Computed values

| Formula | Space group | Case | Theory | Remark | Result | experimental value |
|---|---|---|---|---|---|---|
| TiNi3Al4 | I4/mmm | (100) surface, 3.9 Å film | DFT-HSE06 | - | D(E) averaged from about 0.2 eV below to about 0.2 eV above E_F 0.353 states/eV per atom; near-E_F spin polarization 13.88 %; highest spin magnetic moment among all atomic sites 1.189 Bohr magnetons | - |
| ordered BaSe1.5S0.5 | P1 | - | DFT-PBEsol | - | mean nearest-neighbor distance d_NN(Se) 2.390 Å | - |
| rhombohedral In2O3 | - | P atom occupying an O lattice site (P_O), sublattice concentration 1/18 | r2SCAN+D3(BJ) | - | net magnetic moment of the simulation cell (spin only) 1.001 Bohr magnetons; highest spin magnetic moment among all atomic sites 0.516 Bohr magnetons | - |
| In5P2As3 | C2 | (100) surface, 14.2 Å film | DFT-HSE06 | - | computed VBM–CBM gap 1.36 eV | In5P2As3 (alloy, F-43m): band gap = 0.79 eV (film, 77 K, photoluminescence) |
| W2Co3Pt4 | C2/m | - | HSEsol | - | computed VBM–CBM gap 0.00 eV | - |
| AuCu | I41/amd | (001) facet, t_film = 12.0 Å | DFT-PBEsol | - | surface energy σ 1.39 J/m^2 | - |
| IrIn2O6 | Pnnm | (001) facet, t_film = 13.1 Å | r2SCAN+D3(BJ) | - | computed VBM–CBM gap 0.00 eV | - |
| HP3-SiS2 | - | Bi atom occupying a Si lattice site (Bi_Si), sublattice concentration 1/16 | vdW-DF-cx | doubtful: it includes the strain energy of another functional's geometry | substitution energy E_sub 2.87 eV | - |
| BaMg2MnSe4 | P21/m | - | PBEsol+DMFT | - | largest screened d-shell local moment in the paramagnetic phase 4.692 Bohr magnetons; maximum equal-time d-shell moment 4.725 Bohr magnetons | - |
| Ga6P5As | P2 | neutral antisite As on the P sublattice (As_P) (site 2 of 3), 24-atom host supercell, chemical potentials taken from the elemental phases | DFT-r2SCAN | - | formation energy 0.19 eV | - |
| TiMo2VS8 | P3m1 | Se atom occupying a S lattice site (Se_S) (site 2 of 8), sublattice concentration 1/24 | vdW-DF2 | - | substitution energy E_sub 0.62 eV | - |
| Ta3NbV2C3 | Cm | neutral vacancy on the Ta sublattice (v_Ta) (site 3 of 3), 27-atom host supercell, chemical potentials taken from the elemental phases | r2SCAN+SOC | doubtful: it includes the strain energy of another functional's geometry | formation energy 5.02 eV | - |
| HgGa2Po4 | I-4 | Pb atom occupying a Ga lattice site (Pb_Ga) (site 1 of 2), sublattice concentration 1/10 | rev-vdW-DF2 | - | computed max. energy gap near E_F 0.251 eV; computed energy of the lowest unoccupied state relative to the highest occupied state 0.000 eV | - |
| Ca2Ta2O7 | Fd-3m | Se substituting for O (next to 2 Ta), 1 in 28 | MACE-MPA-0 (machine-learned potential) | - | substitution energy E_sub 6.28 eV | - |
| VB | I41/amd | - | DFT-r2SCAN | - | a-axis length 2.991 Å; cell parameter along the c axis 16.07 Å; density 5.707 g/cm^3; average nearest-neighbor distance 2.013 Å; minimum interatomic distance 1.800 Å | VB (Cmcm): density = 5.62 g/cm³ (X-ray density) |
| InGaAl3P5 | R3m | (11-20) facet, t_film = 5.9 Å | DFT-r2SCAN | - | EA 4.92 eV | - |
| TaRuCoZn | F-43m | (110) facet, t_film = 16.9 Å | DFT-r2SCAN | - | work function 4.66 eV | - |
| Ta2O5 | Cmmm | Mo atom occupying a Ta lattice site (Mo_Ta), Mo doping level: 12.5% | DFT-PBEsol | - | net magnetic moment of the simulation cell (spin only) 1 Bohr magnetons; highest spin magnetic moment among all atomic sites 0.463 Bohr magnetons | - |
| Al2S3 | I41md | neutral vacancy on the Al sublattice (V_Al), 40-atom supercell, S-rich conditions | DFT-PBEsol | - | formation energy 1.91 eV | - |
| TlCoB2O6 | R-3 | Rh atom occupying a Co lattice site (Rh_Co), sublattice concentration 1/4 | DD-PBE0 | - | computed max. energy gap near E_F 2.986 eV; computed energy of the lowest unoccupied state relative to the highest occupied state 2.986 eV | - |
| Hf2SnSe6 | - | 2D slab | DFT-r2SCAN | - | ionization potential 6.18 eV | - |
| Mn3Co | Fm-3m | - | PET-OMat-S (machine-learned potential) | - | ΔE_f -0.02 eV/atom | - |
| 2H-VSe2 | P63/mmc | 2D slab, 2 ML | HSE03 | - | highest spin magnetic moment among all atomic sites 1.344 Bohr magnetons | - |
| Fe2Pd2Ni5 | C2/m | - | DFT-r2SCAN | - | magnetic moment per atom 1.15 μB per atom | - |